Computed values

We ran PET-OMat-S (machine-learned potential) on Rb4CuAgP2 (No. 8) and found that its ΔEf is -0.30 eV/atom.

We ran rSCAN on Hf3TiS8 (No. 166) and found that its orientationally averaged effective hole mass (harmonic average) is 0.724 m_e.

We ran PET-OMat-S (machine-learned potential) on ScMnRh2 (No. 123) and found that its incompressibility is 143 GPa.

When Zn3Hg2SeTe4 (No. 160) is calculated with r²SCAN, the computed electronic band gap is 0.21 eV.

We ran r²SCAN on HfPtGe (No. 62) (+0.5% biaxial strain in the (010) plane) and found that its length of lattice vector a is 6.669 Å, its unit-cell edge length b is 3.943 Å, its c lattice constant is 7.701 Å, its calculated density is 14.64 g/cc, its nearest-neighbor distance averaged over all atoms is 2.595 Å and its shortest Hf–X distance (X in the first shell) is 2.755 Å. Experiment gives HfPtGe (Pnma) a = 6.603, b = 3.95, c = 7.617 Å (quoted from experiment, on the paper's own axes).

We ran HSE03 on Mn5Si2Al (No. 139) (remark: doubtful: it relaxed to a cell whose proportions differ from the given one's by over 8%) and found that its magnetic moment is 2.43 μB/atom.

We ran rev-vdW-DF2 on Ti2Ta2S5Se3 (No. 156) (at 3 GPa) and found that its density of states N(E) averaged over approximately EF ± 0.4 eV is 0.398 states/eV per atom.

We ran PBEsol on Ti5TaRu6 (No. 65) (-3% biaxial strain in the (100) plane) and found that its atomic volume is 13.8 Å3/atom.

When Hf2Zr3N4 (No. 164) (at 3 GPa) is calculated with PBEsol, the computed electronic band gap is 0.00 eV.

When AgNi3Al4 (No. 123) is calculated with r²SCAN, the incompressibility is 158 GPa.

When 1T'-MoTe2 is calculated with r2SCAN+D3(BJ), the density of states N(E) averaged over approximately EF ± 0.4 eV is 0.302 states/eV per atom.

We ran MACE-MPA-0 (machine-learned potential) on OsNi12Ga3 (No. 123) and found that its ΔEf is -0.19 eV/atom.

We ran PBEsol on ZrMoSi2C4 (No. 156) (remark: without LO-TO splitting) and found that its highest phonon wavenumber at q = 0 (without LO–TO splitting) is 792 1/cm.

We ran HSE06 on SrYLuF8 (No. 12) (remark: doubtful: the cells may differ in a second way, such as a distortion that only some of them made, so their differences needn't come from the stated change) and found that its total energy with respect to the C2-ordered phase is -1.723 meV atom⁻¹.

When Ag2HgSiS3Te (No. 8) (-1% biaxial strain in the (010) plane) is calculated with PET-OMAD-S (machine-learned potential), the atomic volume is 23.2 Å3/atom.

We ran PET-MAD-S 1.6 (machine-learned potential) on Lu2Cr2C3 (No. 12) (-1.6% biaxial strain in the (100) plane) and found that its atomic volume is 12.3 Å3/atom.